{"formula": "ordered PbS0.4Se0.6", "sg": "No. 12", "case": "(110) face, 8.2 Å film", "xc": "DFT (PBE)", "VBM depth below vacuum [eV]": 4.68}
{"formula": "MoSTe", "sg": "Cm", "case": "sheet, 1 layer", "xc": "PBE0@PBE", "remark": "doubtful", "VBM depth below vacuum [eV]": 5.42}
{"formula": "ordered Sn0.5Ge0.5BiSbTe4", "case": "sheet", "xc": "SCAN", "remark": "doubtful", "VBM depth below vacuum [eV]": 4.65}
{"formula": "geikielite (magnesium metatitanate)", "case": "(11-20) face, 5.1 Å film", "xc": "DFT (PBE)", "VBM depth below vacuum [eV]": 6.79}
{"formula": "CuPt-ordered In0.5Ga0.5Sb", "sg": "No. 160", "case": "(11-20) face, 4.4 Å film", "xc": "PBE+D3(BJ)", "VBM depth below vacuum [eV]": 4.84}
{"formula": "K6Cl5Br", "sg": "P2/m", "case": "(110) surface, 11.8 Å film", "xc": "hybrid DFT (HSE06)", "VBM depth below vacuum [eV]": 6.25}
{"formula": "wurtzite aluminium arsenide", "sg": "No. 186", "case": "(10-10) face, 6.9 Å film", "xc": "hybrid DFT (HSE06)", "VBM depth below vacuum [eV]": 5.86, "measured": "AlAs (F-43m): ionisation energy 6 eV"}
{"formula": "Cu2O", "sg": "Pn-3m", "case": "(111) surface, 7.3 Å film", "xc": "DFT (PBEsol)", "VBM depth below vacuum [eV]": 4.91, "measured": "ionisation energy 5.78 eV ((111) face, 90 K, 6 eV laser photoemission)"}
{"formula": "Cd3SeTe2", "sg": "No. 156", "case": "(11-20) face, 4.6 Å film", "xc": "HSE06@PBE", "VBM depth below vacuum [eV]": 6.00}
{"formula": "ordered GaSe0.5S0.5", "case": "sheet", "xc": "hybrid DFT (HSE06)", "VBM depth below vacuum [eV]": 6.51}
{"formula": "gallium monosulfide (GaS)", "sg": "No. 160", "case": "sheet, 1 layer", "xc": "r2SCAN+D3(BJ)", "VBM depth below vacuum [eV]": 6.56, "measured": "GaS (P63/mmc): ionisation energy 6.5 eV (ultraviolet photoemission in ultrahigh vacuum)"}
{"formula": "BiRh2Zr2Sb", "sg": "No. 160", "case": "(11-20) face, 9.0 Å film", "xc": "revPBE", "VBM depth below vacuum [eV]": 3.86}
{"formula": "PtSn2S3Se3", "sg": "No. 8", "case": "sheet, 2 layers", "xc": "HSEsol", "remark": "doubtful", "VBM depth below vacuum [eV]": 6.28}
{"formula": "zirconium nitride bromide (ZrNBr)", "case": "phosphorus replacing nitrogen (P_N) in a sheet, 1 in 8", "xc": "DFT (r2SCAN)", "remark": "doubtful", "VBM depth below vacuum [eV]": 6.27}
{"formula": "Hf2Zr2S5Se3", "sg": "Cm", "case": "sheet, 2 layers", "xc": "DFT-LDA", "VBM depth below vacuum [eV]": 6.02}
{"formula": "MgZnPI", "sg": "P3m1", "case": "(11-20) surface, 4.3 Å film", "xc": "DFT (PBEsol)", "VBM depth below vacuum [eV]": 5.60}
{"formula": "Al2InP3", "sg": "No. 156", "case": "(11-20) face, 4.0 Å film", "xc": "HSEsol", "VBM depth below vacuum [eV]": 6.33}
{"formula": "magnesium germanium nitride (MgGeN2)", "sg": "No. 156", "case": "(11-20) face, 11.2 Å film", "xc": "PBEsol+D3", "VBM depth below vacuum [eV]": 4.56}
{"formula": "BiSbSe3", "sg": "No. 160", "case": "sheet, 2 layers", "xc": "PBE+D3(BJ)", "remark": "doubtful", "VBM depth below vacuum [eV]": 5.35}
{"formula": "Tl2HF", "case": "sheet", "xc": "MS2", "remark": "doubtful", "VBM depth below vacuum [eV]": 5.04}
{"formula": "zinc-blende Si0.5Ge0.5", "sg": "No. 216", "case": "(110) face, 11.9 Å film, hydrogen-capped", "xc": "PW91", "VBM depth below vacuum [eV]": 4.57}
{"formula": "SiO2", "sg": "Pna21", "case": "(010) surface, 7.1 Å film", "xc": "DFT (PBEsol)", "VBM depth below vacuum [eV]": 8.00, "measured": "SiO2 (amorphous): ionisation energy 9.4 eV"}
{"formula": "titania (TiO2)", "case": "(100) film, about 14 Å thick, with S for the outermost O", "xc": "DFT (PBE)", "VBM depth below vacuum [eV]": 6.28}
{"formula": "ordered InCl0.5Br0.5", "sg": "No. 38", "case": "sheet, 3 layers", "xc": "vdW-DF-cx", "remark": "doubtful", "VBM depth below vacuum [eV]": 4.42}